Computed values

Ba1 O6 Sr1 Ti2 (No. 107), As replacing O (5-fold site), dopant: As, 16.7%; DFT-LDA (remark: doubtful: the moment doesn't fit the electron count, so bands are partly filled on this k-mesh); total spin magnetic moment of the cell: 0.525 μ_B; maximum spin magnetic moment on a single atom: 0.358 μ_B
AsI3 (R-3); PBE+D3(BJ); calculated Eg: 1.99 eV [observed: band gap 2.31 eV (90 K, indirect, optical absorption)]
As1 Rh4 Sb1 (No. 166), P replacing As, dopant: P, 25%; DFT (PBE); DOS within ~0.4 eV of EF: 0.415 states/eV per atom
Cl8 Hf1 Zr1 (No. 1), S replacing Cl (site 4 of 4), on 1 of 24 sublattice sites; PBE+D3(BJ); lattice constant a: 6.207 Å; lattice constant b: 6.342 Å; unit-cell edge length c: 7.345 Å; ⟨d⟩ from the doped site to its 2 NNs: 2.586 Å; volume change per atom: -0.297 %
antifluorite Mg2Pb(110) slab, film thickness 4.9 Å; r2SCAN meta-GGA; ionization potential (IP): 3.77 eV
SrTiGeO5 (P21/c), neutral O vacancy (site 3 of 5), 32-atom cell, from the pure elements; DFT (PBEsol); E_f: 3.52 eV
Ba2 F3 H1 (No. 160); GLLB-SC; electron effective mass: 1.42 m₀
As3 Ga2 In2 P1(010) slab (No. 8), film thickness 8.2 Å; DFT (PBEsol); ionization potential (IP): 5.05 eV
Mg1 O3 Si1(100) slab (No. 12), film thickness 20.7 Å; DFT (PBEsol); nearest-neighbor distance averaged over all atoms: 1.776 Å; film thickness measured between the outermost atomic centers: 19.59 Å; smallest interatomic separation: 1.624 Å
Au1 Cu1 Sb2, film, in (10-10) orientation,, ~11 Å thick, outermost Sb replaced by Ag; PBE+D3 (remark: doubtful); DOS within ~0.2 eV of EF: 0.362 states/eV per atom
BaN2 (C2/c); DFT (PBEsol); atomic volume: 17.7 Å^3/atom [observed: volume 18.39 Å³/atom (295 K, diffraction)]
Al2 As5 Ga1 In2(11-20) slab (No. 160), film thickness 8.3 Å; DFT-LDA; electron affinity (EA): 4.21 eV